Simulation summary

Al3 Cu2(0001) surface [P-3m1, trigonal], 10.0 Å film; GGA-PBEsol; surface energy: 1.41 J/m2
Al1 In1 N3 Y1 [P3m1, trigonal]; PBE0+D3(BJ); calculated band gap Eg: 3.38 eV
Pb2 S1 Se5 Sn2, freestanding sheet; SevenNet-0 (machine-learned potential) (remark: doubtful: it includes the strain energy of another functional's geometry); mixing enthalpy ΔH_mix with respect to PbSnSe3 and PbSnS3 in the same 2D structure: 1.011 meV per atom
InGa2SbBi2 [P3m1], neutral Bi vacancy (next to 3 Ga and 1 In), 24-atom cell, from the pure elements; DFT-LDA (remark: doubtful: it includes the strain energy of another functional's geometry); defect formation energy: 2.49 eV
Co1 Cu1(100) surface [C2/m, monoclinic], 12.1 Å film; GGA-PBEsol; near-Fermi-level density of states (DOS, window half-width ≈ 0.2 eV): 0.923 states/eV per atom; spin polarisation in the vicinity of the Fermi level: -62.36 %; maximum atom-resolved spin moment: 1.617 μ_B
Se8 Ta3 V1 [C2/m, monoclinic], freestanding sheet, 2 layers; PBE+D3(BJ); near-Fermi-level density of states (DOS, window half-width ≈ 0.2 eV): 0.400 states/eV per atom
Pt1 S4 Se4 Sn3 [C2/m, monoclinic]; PET-OMat-S (machine-learned potential); B0: 36 GPa
D022 titanium trialuminide(100) surface [I4/mmm, tetragonal], 7.6 Å film; GGA-PBEsol; near-Fermi-level density of states (DOS, window half-width ≈ 0.2 eV): 0.741 states/eV per atom
Pb3 S2 Se1(110) surface [I4/mmm, tetragonal], 9.0 Å film; PET-OMAD-S (machine-learned potential); surface energy: 0.29 J/m2
Co1 Ga8 Lu2 [P4/mmm, tetragonal]; BLYP; near-Fermi-level density of states (DOS, window half-width ≈ 0.4 eV): 0.386 states/eV per atom
In5P3As2 [Cm], Sn substituting for P (site 1 of 3), 11.1% Sn; GGA-PBEsol; length of lattice vector a: 14.12 Å; b-axis length: 4.251 Å; c-axis length: 10.37 Å; mean dopant-site bond length (CN = 4): 2.729 Å; volume change per atom: 1.967 %
MgCdS2 [R-3m], (11-20) surface, 15.2 Å film; LAK; IP: 5.43 eV
C2 Si1 Ta1(10-10) surface [P63mc, hexagonal], 5.6 Å film; GGA-PBEsol (remark: doubtful: it includes the strain energy of another functional's geometry); surface energy: 2.01 J/m2
TaNb2V2N5 [P3m1]; PET-MAD-S 1.6 (machine-learned potential); E_form: -1.33 eV atom⁻¹
zinc-blende aluminium nitride(110) surface, 4.7 Å film; GGA-PBE; calculated direct band gap: 2.102 eV; vs experiment: AlN (F-43m): smallest direct gap = 5.93 eV (film, spectroscopic ellipsometry)
La1 Ru2 Si2(100) surface [I4/mmm, tetragonal], 8.4 Å film; GGA-PBEsol; near-Fermi-level density of states (DOS, window half-width ≈ 0.2 eV): 0.745 states/eV per atom
In1 Sb1 Se1 Te2 [R3m, rhombohedral], freestanding sheet, 1 layer; PET-OMAD-S+D3(BJ) (machine-learned potential); E_form: -0.11 eV atom⁻¹
Al3 C3 Ti1 [P63/mmc, hexagonal], As_C defect (3-fold site), 1 in 18; DFT-LDA; near-Fermi-level density of states (DOS, window half-width ≈ 0.4 eV): 0.242 states/eV per atom
iron monotelluride (FeTe) [Cmme, orthorhombic], Ga_Fe defect, under -2.4% of biaxial strain in the (001) plane, 1 in 16; rev-vdW-DF2; energy of substitution: 0.40 eV
Ba3 Nb2 O15 Sr2 Ta2 [P3m1, trigonal]; SevenNet-l3i5+D3(BJ) (machine-learned potential); E_form: -3.00 eV atom⁻¹
Bi1 Sb1 Te3, Ti_Sb defect in a sheet, 1 in 4; GGA-PBEsol (remark: doubtful); energy of substitution: -0.96 eV
elemental iron (Fe) [Fm-3m, cubic], (001) surface, 7.3 Å film; GGA-PBEsol; work function φ: 4.89 eV; vs experiment: Fe (bcc, Im-3m): work function = 4.68 eV (single crystal, (001) face)
As3 Mg2 Sn2(11-20) surface [R3m, rhombohedral], 6.1 Å film; GGA-PBE; work function φ: 4.26 eV
In3Ga2P4As [Imm2], (010) surface, 4.1 Å film; GGA-PBEsol; calculated band gap Eg: 1.24 eV
Ge3C [P-4m2]; GGA-PBEsol; near-Fermi-level density of states (DOS, window half-width ≈ 0.4 eV): 0.139 states/eV per atom
Al5 In1 N6 [Cm, monoclinic], v_Al⁰ defect (site 4 of 5), 36-atom cell; DFT-LDA; total magnetic moment per cell: 2.993 μ_B; maximum atom-resolved spin moment: 0.691 μ_B
L11 CuNi(11-20) surface [R-3m, rhombohedral], 5.0 Å film; DFT-LDA (remark: doubtful); near-Fermi-level density of states (DOS, window half-width ≈ 0.2 eV): 1.313 states/eV per atom
EuCo2Si2 [I4/mmm], (101) surface, 3.6 Å film; GGA-PBE; average distance from each atom to its closest neighbor: 2.353 Å; vertical distance between the film's topmost and bottommost nuclei: 2.959 Å; minimum distance between any two atoms: 2.166 Å
ordered GaSe0.625S0.375 [Cm, monoclinic], freestanding sheet, 2 layers; PBE+D3(BJ) (remark: doubtful); electron affinity: 4.00 eV
Hf2 S5 Se3 Sn2 [P1, triclinic], N_S defect (site 1 of 5), 1 in 10; GGA-PBE (remark: doubtful); total magnetic moment per cell: 0.260 μ_B; maximum atom-resolved spin moment: 0.090 μ_B
Co1 Si1 V1 [F-43m, cubic]; r²SCAN; average volume per atom: 13.0 Å3/atom; vs experiment: Co1 Si1 V1 (Pnma): volume = 12.23 Å³/atom (293 K, diffraction)
Sr2ZrRuO6 [I4/m], F substituting for O (4-fold site), 8.33% F; r²SCAN; length of lattice vector a: 5.687 Å; c-axis length: 8.162 Å; mean dopant-site bond length (CN = 2): 2.165 Å; volume change per atom: 1.193 %